formula	symmetry	case	lab value	method	remark	result
tetragonal AlBP2	P-4m2	under an applied pressure of 4 GPa	-	PBEsol on HSE06 bands with spin–orbit coupling	-	direction-averaged μ_e at 300 K 298.9 cm2/V·s; basal-plane electron mobility at 300 K 262.1 cm2/V·s; μ_n (∥ c, T = 300 K) 372.4 cm2/V·s; 300 K hole mobility μ_p, avg. over crystal directions 501.9 cm2/V·s; μ_h (⊥ c, 300 K) 507.5 cm2/V·s
monoclinic Na2CoSnO4	P2/m	-	-	HISS	-	average electron effective mass 0.37 m0
tetragonal K2AlH5	P4/mmm	-	-	SevenNet-0 (machine-learned potential)	-	c44 10.74 GPa; polycrystalline Poisson's ratio ν (Hill average) 0.234; longitudinal wave speed c_L in a polycrystal 4.563 km/s; S-wave velocity of the polycrystalline material 2.688 km/s; θ_D^el 356.5 K
CaMg2Te3	Immm	-	-	HSE06	-	calculated E_g 1.65 eV
tetragonal Ag2Ga5Al	I4/mmm	-	-	r2SCAN	-	average volume per atom 17.3 Å³ per atom
tetragonal Hf2Ge	I4/mcm	under uniaxial strain of +0.5% in the [110] direction	-	optB88-vdW	-	average volume per atom 19.7 Å³ per atom
tetragonal CaAuGa6	P4/mmm	-	-	r2SCAN	-	average volume per atom 19.6 Å³ per atom
tetragonal AlB2N3	I-4m2	(001) in-plane biaxial strain of +0.5%	-	LDA	-	average volume per atom 7.2 Å³ per atom
hexagonal CuAlS2	P63/mmc	under uniaxial strain of +1.2% in the [11-20] direction	unstrained CuAlS2 (I-42d): band gap = 3.49 eV (300 K, optical)	vdW-DF-C09	-	calculated lowest direct band-gap energy E_dir 1.633 eV
MgInBr2Cl	P4/mmm	+3% uniaxial strain along [110]	-	HSE06	-	average volume per atom 28.6 Å³ per atom
cubic MgTiAuPt	F-43m	-	-	AM05	-	electronic DOS in a window of about ±0.2 eV centered on the Fermi energy 0.761 states/eV per atom; average v_F 4.104 10⁵ m/s
rhombohedral TiNiSi4	R-3m	-	-	PET-OMat-S (machine-learned potential)	without LO-TO splitting	top zone-centre optical mode 390 cm⁻¹